Simulation summary

r2SCAN+D3(BJ) gives a freestanding sheet of Cd2I3Cl (R-3m) (1 layer) a ΔHf of -0.99 eV atom⁻¹.
MACE-MPA-0 (machine-learned potential) predicts that Sc2TaNbO8 (I-4) has a ΔHf of -3.21 eV atom⁻¹.
GGA-PBE gives Cu3Zn2 (Immm) a ΔHf of -0.08 eV atom⁻¹.
DFT-LDA predicts that SrCaMg2O8 (P-1) (remark: doubtful: it includes the strain energy of another functional's geometry) has a ΔHf of -2.10 eV atom⁻¹.
PET-OMAD-S (machine-learned potential) predicts that BAl3Sb2As2 (Amm2) has a ΔHf of -0.01 eV atom⁻¹.
rev-vdW-DF2 gives a freestanding sheet of Ni2SbPS6 (P31m) (1 layer) a ΔHf of -0.24 eV atom⁻¹.
AM05 predicts that NiPtSi (P-62m) (remark: doubtful: it relaxed to a cell whose proportions differ from the given one's by over 8%) has a ΔHf of -0.63 eV atom⁻¹.
TPSS predicts that K4Na4SiGe3As8 (C2) (remark: doubtful: it includes the strain energy of another functional's geometry) has a ΔHf of -0.38 eV atom⁻¹.
PET-MAD-S 1.6 (machine-learned potential) predicts that AlBNAs (Cm) has a ΔHf of -0.42 eV atom⁻¹.
PET-OMAD-S+D3(BJ) (machine-learned potential) predicts that a freestanding sheet of InGaSeTe (R3m) (1 layer) has a ΔHf of -0.18 eV atom⁻¹.
DFT-LDA gives IrNiGeSi (Pmm2) (remark: doubtful: it includes the strain energy of another functional's geometry) a ΔHf of -0.39 eV atom⁻¹.
PET-OMAD-S (machine-learned potential) predicts that In2GaAlSbAs3 (Cm) has a ΔHf of -0.22 eV atom⁻¹.
vdW-DF-C09 predicts that o-zirconium ruthenium phosphide (remark: doubtful: it includes the strain energy of another functional's geometry) has a ΔHf of -1.18 eV atom⁻¹.
GGA-PBEsol predicts that xenotime yttrium phosphate has a ΔHf of -3.12 eV atom⁻¹.
GGA-PBEsol gives TaMo3N4 (C2/m) a ΔHf of -0.74 eV atom⁻¹.
SevenNet-l3i5 (machine-learned potential) predicts that LuYIr6B4 (P6/mmm) has a ΔHf of -0.68 eV atom⁻¹.
r²SCAN gives HfZrV2S8 (C2/m) (remark: doubtful: it includes the strain energy of another functional's geometry) a ΔHf of -1.33 eV atom⁻¹.
r²SCAN predicts that HfTiSn2O8 (Imm2) has a ΔHf of -2.72 eV atom⁻¹.
PET-OMAD-S (machine-learned potential) predicts that Ca4In4SbAs3 (R3m) has a ΔHf of -0.62 eV atom⁻¹.
SevenNet-l3i5+D3(BJ) (machine-learned potential) gives Bi2SnGeO7 (Imma) a ΔHf of -1.56 eV atom⁻¹.
r²SCAN gives Mg2Cd2S2TeSe (Pm) (remark: doubtful: it includes the strain energy of another functional's geometry) a ΔHf of -1.06 eV atom⁻¹.
Experiment gives KTaO3 (perovskite, Pm-3m) a formation enthalpy of -1408 kJ/mol, or -2.919 eV/atom (powder, calorimetry). MACE-MPA-0+D3(BJ) (machine-learned potential) gives potassium tantalate (R-3) a ΔHf of -2.83 eV atom⁻¹.
r²SCAN gives WMo (Ama2) a ΔHf of 0.12 eV atom⁻¹.
PET-OMat-S (machine-learned potential) predicts that AgHgAsS3 (Cc) has a ΔHf of -0.12 eV atom⁻¹.
GGA-PBEsol gives GaAl2 (C2/c) a ΔHf of 0.02 eV atom⁻¹.
AM05 gives In3Al2GaN6 (P31m) (remark: doubtful: it includes the strain energy of another functional's geometry) a ΔHf of -0.53 eV atom⁻¹.
PBEsol+D3(BJ) predicts that SnSiO4 (Pmmm) has a ΔHf of -2.03 eV atom⁻¹.
DFT-LDA gives NbWSe4 (Cm) (remark: doubtful: it includes the strain energy of another functional's geometry) a ΔHf of -0.75 eV atom⁻¹.
GGA-PBE gives TaNb3AsP3 (Cm) a ΔHf of -0.92 eV atom⁻¹.
TPSS predicts that BaCu2O2 (I4_1/amd) (remark: doubtful: it includes the strain energy of another functional's geometry) has a ΔHf of -1.32 eV atom⁻¹.
GGA-PBE predicts that TiSnSi8C10 (Pm) (remark: doubtful: it includes the strain energy of another functional's geometry) has a ΔHf of -0.04 eV atom⁻¹.
PET-OMat-S (machine-learned potential) gives Li2TaNbS6 (R3) a ΔHf of -0.94 eV atom⁻¹.